{"compound": "potassium silver selenide KAg3Se2", "space_group": "C2/m", "expt.": "volume 23.98 Å³/atom (diffraction)", "method": "DFT-r2SCAN", "average volume per atom [Å3/atom]": 24.2}
{"compound": "AuAg intermetallic", "space_group": "R-3m", "method": "PET-OMat-S (machine-learned potential)", "average volume per atom [Å3/atom]": 17.8}
{"compound": "lutetium aluminum oxide LuAl3O6", "space_group": "R3", "system": "under uniaxial strain of -0.8% in the [1-100] direction", "method": "PET-MAD-S 1.6+D3(BJ) (machine-learned potential)", "average volume per atom [Å3/atom]": 9.4}
{"compound": "niobium molybdenum nitride NbMo2N3", "space_group": "P-6m2", "method": "PET-OMat-S (machine-learned potential)", "average volume per atom [Å3/atom]": 10.4}
{"compound": "tantalum niobium vanadium nitride TaNb2VN4", "space_group": "R3m", "system": "under 1.5 GPa pressure", "method": "PET-OMat-S (machine-learned potential)", "average volume per atom [Å3/atom]": 10.5}
{"compound": "VFeP", "space_group": "F-43m", "method": "PET-OMat-S (machine-learned potential)", "average volume per atom [Å3/atom]": 12.6}
{"compound": "ordered Mg0.75Zn0.25O", "space_group": "Pm-3m", "system": "-0.8% isotropic strain within the (001) plane", "method": "DFT (LDA)", "average volume per atom [Å3/atom]": 9.2}
{"compound": "ordered Sn0.125Ge0.875", "space_group": "Amm2", "method": "optB88-vdW", "average volume per atom [Å3/atom]": 26.0}
{"compound": "AlBiLaO6Sc", "space_group": "P4/n", "method": "MACE-MPA-0 (machine-learned potential)", "average volume per atom [Å3/atom]": 12.3}
{"compound": "Mg2O6SiTi", "space_group": "R3", "system": "-1.6% isotropic strain within the (10-10) plane", "method": "DFT-PBE", "average volume per atom [Å3/atom]": 9.5}
{"compound": "barium titanium tin oxide Ba2TiSnO6", "space_group": "P4/mmm", "system": "-1% isotropic strain within the (001) plane", "method": "PET-OMAD-S (machine-learned potential)", "average volume per atom [Å3/atom]": 13.1}
{"compound": "chalcopyrite AgInSe2", "system": "+1% isotropic strain within the (001) plane", "expt.": "unstrained AgInSe2 (I-42d): volume 27.27 Å³/atom (diffraction)", "method": "PET-OMat-S (machine-learned potential)", "average volume per atom [Å3/atom]": 29.1}